Computed values

Cu2In in P4/nmm by r2SCAN -> volume 15.5 Å³ per atom
MgCaO₂ in R3m, external pressure of 4 GPa by r²SCAN-L -> volume 14.1 Å³ per atom
Tl2SiSe3 in P-1, -1.6% biaxial strain in the (001) plane by SevenNet-0 (machine-learned potential) -> volume 32.1 Å³ per atom
magnesium telluride (MgTe) in R3m by r2SCAN -> volume 33.7 Å³ per atom [measured: MgTe (P63mc): volume 32.42 Å³/atom (diffraction)]
Ta5Zr in P2/m by PET-OMat-S (machine-learned potential) -> volume 19.0 Å³ per atom
Nb₄Rh in I4/m by HSE06 -> volume 16.9 Å³ per atom
Mg₆NiPtPd₄ in I4/mmm, under uniaxial strain of -1.6% in the [001] direction by HSE06 -> volume 15.4 Å³ per atom
TaPt₂S₅Te in Cm by HSE06+D3(BJ) -> volume 18.9 Å³ per atom
Ga2Se2Te in I41md, +4.5% biaxial strain in the (100) plane by MS1 -> volume 32.0 Å³ per atom [measured: unstrained Ga2Se2Te (I41md): volume 28.26 Å³/atom (diffraction)]
Cs4ClBr3 in Pm-3m by PBEsol -> volume 45.3 Å³ per atom
CsKAuP in P21/m by r2SCAN -> volume 31.8 Å³ per atom
BaSrAl₄ in Imm2 by PBEsol -> volume 25.3 Å³ per atom
KAgO₂ in C2/c by r²SCAN+D4 -> volume 19.3 Å³ per atom
TaNb₂Mo₃ in P4/mmm by PBEsol -> volume 16.3 Å³ per atom
CdLaCuGa2 in I-4m2 by PBEsol -> volume 19.8 Å³ per atom
NaHgBiS₄ in I4̄ by r2SCAN -> volume 30.3 Å³ per atom
fluorite-type CoSi2 in Fm-3m by LDA -> volume 12.2 Å³ per atom [measured: volume 12.87 Å³/atom (diffraction)]
tungsten triselenide (WSe₃) in Pm3̄m, biaxially strained by +0.8% in the (001) plane by SOGGA11 -> volume 30.6 Å³ per atom
KZn₄Sb₃ in P4/mmm by MS0 -> volume 26.1 Å³ per atom
CsNaSeF₆ in P312, biaxially strained by -2% in the (0001) plane by LDA -> volume 18.6 Å³ per atom
Sr₂AuCuAs₂ in P6̄m2 by BLYP -> volume 25.6 Å³ per atom
PdSe₂Br₂Cl₄ in P1̄ by r²SCAN+D3(BJ) -> volume 28.3 Å³ per atom
BeCuSb in R3̄m by r2SCAN -> volume 17.4 Å³ per atom
Mg₆Ga₂N in Fm3̄m by PET-OMat-S (machine-learned potential) -> volume 18.0 Å³ per atom